Calculated properties

| crystal | symmetry | theory | result | measured |
|---|---|---|---|---|
| A15 V3Ge | - | hybrid DFT (HSE06) | density of states within about 0.2 eV of the Fermi level 0.992 states/eV per atom | - |
| MgZn3Te4 | No. 115 | PBEsol+U | theoretical band gap 1.59 eV | MgZn3Te4 (alloy, F-43m): band gap = 2.4 eV (UV-vis-NIR transmittance) |